Calculated properties

Experiment gives YVO3 (Pnma) a band gap of 1.5 eV (orthorhombic perovskite, G-type spin and C-type orbital order, single crystal, 10 K, reflectivity with Kramers-Kronig analysis). PBEsol+U+V (U and V by linear response) predicts that YVO3 (Pnma) (element: V) has an Eg (PBEsol+U+V) of 3.36 eV.